crystal & symmetry & case & functional & remark & result & measured \\
\hline
V3CoGe2 & No. 156 & - & PET-OMat-S (machine-learned potential) & - & K0 165 GPa & - \\
Sn & Cmcm & - & DFT (PBEsol) & - & average volume per atom 37.7 A^3/atom & Sn (I41/amd): volume = 27.06 Å³/atom (298 K, diffraction) \\
MgZnSe2 & P-6m2 & - & DFT (PBEsol) & - & average volume per atom 23.2 A^3/atom & - \\
bcc Ta & - & strained +3.38% in shear between [001] and [110] & vdW-DF2 & - & density of states within about 0.2 eV of the Fermi energy 1.492 states/eV per atom; ⟨vF⟩ 5.459 10⁵ m/s; energy difference ΔE with respect to the unstrained lattice 4.194 meV atom⁻¹; τ 2.095 GPa & - \\
TlMgO6Cl & No. 149 & - & DFT (PBEsol) & - & density of states within about 0.2 eV of the Fermi energy 0.512 states/eV per atom; modulus of rigidity (Hill average) 32.98 GPa; isotropic Young's modulus in the Voigt–Reuss–Hill (VRH) scheme 90.29 GPa; single-crystal elastic constant C11 215.7 GPa; single-crystal elastic constant C12 109.0 GPa; single-crystal elastic constant C13 56.92 GPa & - \\
Mn2Pd3Au3 & Pmmm & - & MACE-MPA-0 (machine-learned potential) & - & K0 143 GPa & - \\
zinc blende MgTe & - & uniaxial strain ∥ [111]: -4.5%, transverse dimensions constant & HSE06 hybrid DFT & - & calculated minimum direct band gap 3.243 eV; energy difference ΔE with respect to the unstrained lattice 13.63 meV atom⁻¹; uniaxial stress σ (positive in tension) -2.891 GPa & unstrained MgTe (F-43m): band gap = 3.5 eV (quoted in the Experimental column of Table 1) \\
SnTi2 & No. 194 & strained +2.4% in shear between [1-100] and [0001] & DFT (PBEsol) & - & energy difference ΔE with respect to the unstrained lattice 1.713 meV atom⁻¹; τ 1.288 GPa & - \\
InFeGd3 & No. 221 & - & DFT (PBEsol) & - & average volume per atom 25.7 A^3/atom & - \\
C5H5NS3 & P-1 & - & optPBE-vdW & - & calculated energy band gap 1.18 eV & - \\
TaIr3Al2 & P4/mmm & at 5 GPa & DFT (PBEsol) & - & single-crystal elastic constant C33 447.9 GPa; single-crystal elastic constant C44 172.7 GPa; ν (Hill average) 0.274; polycrystalline longitudinal elastic wave velocity vl 5.519 km/s; vt (polycrystal) 3.077 km/s; θD^el 424.9 K & - \\
In2Ga3P2Sb3 & R3m & on the lattice of In2Al3P2Sb3 & r2SCAN meta-GGA & - & average nearest-neighbor distance 2.572 Å; average of the 4 shortest interatomic distances from the Ga site 2.597 Å & - \\
MoInN2 & No. 166 & - & DFT (PBEsol) & - & density of states within about 0.2 eV of the Fermi energy 0.587 states/eV per atom; ⟨vF⟩ 3.769 10⁵ m/s & - \\
Li2InBS4 & Aem2 & - & DFT (PBEsol) & - & ρ_calc 2.984 g/cm3; average nearest-neighbor distance 2.100 Å; cell parameter a 7.844 Å; b-axis lattice constant 7.875 Å; unit-cell parameter c 9.649 Å & - \\
AuNaS & No. 194 & - & DFT-LDA & - & average volume per atom 19.6 A^3/atom & - \\
V2MoN & No. 129 & - & DFT (PBEsol) & - & wavenumber of the lowest-lying optical phonon at the Brillouin zone centre (negative if imaginary) 92.79 1/cm & - \\
BiSnO4 & No. 119 & - & r2SCAN meta-GGA & - & formation energy -1.36 eV atom⁻¹ & - \\
Au5Mg & No. 189 & - & HSE06 hybrid DFT & doubtful: it includes the strain energy of another functional's geometry & formation energy -0.26 eV atom⁻¹ & - \\
monoclinic Y2O3 & - & - & vdW-DF & - & calculated minimum direct band gap 4.351 eV & Y2O3 (Ia-3): band gap = 5.6 eV (approximate) \\
ordered Mo0.25W0.75Te2 & No. 44 & (010)-plane biaxial strain: +1% & PBE0 & - & calculated minimum direct band gap 1.903 eV & - \\
CuCs2Te2 & No. 12 & - & MACE-MPA-0 (machine-learned potential) & - & average volume per atom 39.9 A^3/atom & - \\
Ni2FeB & No. 62 & - & DFT (PBEsol) & - & formation energy -0.25 eV atom⁻¹ & - \\
Au6In5Bi & R32 & - & HSE12 & - & calculated energy band gap 0.00 eV & - \\
ordered Ge0.5Si0.5C & No. 160 & at p = 3 GPa & r²SCAN+rVV10 & - & average volume per atom 11.6 A^3/atom & - \\
C4Cl3CoO4Si & No. 146 & - & HSE06+D3 & - & calculated minimum direct band gap 5.433 eV & - \\
Al3Ga3Sb2PAs3 & No. 8 & uniaxial strain ∥ [100]: +3%, transverse dimensions constant & optB88-vdW & - & electron band mass 0.07 m₀ & - \\
Hf2Zr2S7Se & P3m1 & +2% uniaxial strain along [0001] & r²SCAN+D3(BJ) & - & average volume per atom 23.2 A^3/atom & - \\
B5AlP5As & No. 156 & - & r2SCAN meta-GGA & - & cell parameter a 3.311 Å; unit-cell parameter c 16.80 Å; ρ_calc 3.236 g/cm3; average nearest-neighbor distance 2.012 Å; shortest Al–neighbor distance in the first coordination shell 2.209 Å; first-shell Al bond distance (max.) 2.375 Å & - \\
MgCaSrH6 & No. 156 & - & DFT (PBEsol) & - & static relative permittivity 37.0 & - \\
TiHf3C2O2 & No. 164 & - & SevenNet-l3i5 (machine-learned potential) & - & average volume per atom 12.2 A^3/atom & - \\
AlS & No. 139 & - & DFT (PBEsol) & - & calculated minimum direct band gap 1.232 eV & - \\
Al4V & No. 87 & - & DFT (PBEsol) & - & average volume per atom 14.9 A^3/atom & - \\